Computed values

CuTe (#136); r2SCAN+rVV10; ΔEf -0.03 eV atom⁻¹ [measured: CuTe (Pmmn): formation enthalpy = -23.5 kJ/mol (give or take 0.016, at 298 K, from the electromotive force of cells)]
NaCl·H₂O (#51); r2SCAN+rVV10; ΔEf -1.49 eV atom⁻¹
Co₃Si (#225); r²SCAN; ΔEf -0.24 eV atom⁻¹
PuVO₄ (#141); r²SCAN; ΔEf -3.12 eV atom⁻¹
Ce₂Pd₆Cu₁₁ (#166); PBE; ΔEf -0.29 eV atom⁻¹
MgAu₂O₄ (#14), spin-paired calculation; r²SCAN; ΔEf -0.97 eV atom⁻¹
Ca₅Ir₉Si₄ (#166); r²SCAN; ΔEf -0.77 eV atom⁻¹
NaSn2As2 (R-3m); r²SCAN; ΔEf -0.31 eV atom⁻¹